Sb2STe2 (R-3m): calculated and measured properties

Lattice constant a: calculated: r2SCAN+rVV10 4.16 Å; r2SCAN+D3(BJ) 4.153 Å; HSE06+D3 4.129 Å | experiment: 4.168 Å
Lattice constant c: calculated: r2SCAN+D3(BJ) 29.91 Å; r2SCAN+rVV10 29.97 Å; HSE06+D3 29.76 Å | experiment: 29.483 Å